Calculations on ordered AlP0.8As0.2 (I-4m2, No. 119) with GGA-PBEsol yield a volume per atom of 20.9 Å3/atom. With GGA-PBEsol, we obtain for Pd3Rb2Se4 (Fmmm, No. 69) a volume per atom of 26.4 Å3/atom. Calculations on B2CuTi2 (Cmmm, No. 65) with GGA-PBEsol yield a volume per atom of 10.6 Å3/atom. Calculations on boehmite (AlHO2) (Cmc2_1, No. 36) with r2SCAN+rVV10 yield a volume per atom of 7.9 Å3/atom. Experiment gives it a volume of 8.16 Å³/atom (diffraction). With r²SCAN, we obtain for BrCl2K3 (P-3m1, No. 164) a volume per atom of 32.7 Å3/atom. With r²SCAN, we obtain for O4WY (Cmmm, No. 65) a volume per atom of 13.0 Å3/atom. Calculations on RhSn2 (Fm-3m, No. 225) (under biaxial strain of -2% in the (001) plane) with PET-MAD-S 1.6 (machine-learned potential) yield a volume per atom of 20.8 Å3/atom. In experiments on unstrained RhSn2 (I4/mcm), the volume is 19.37 Å³/atom (diffraction). With GGA-PBEsol, we obtain for Ba6ZrSe2S6 (Fm-3m) a volume per atom of 32.9 Å3/atom.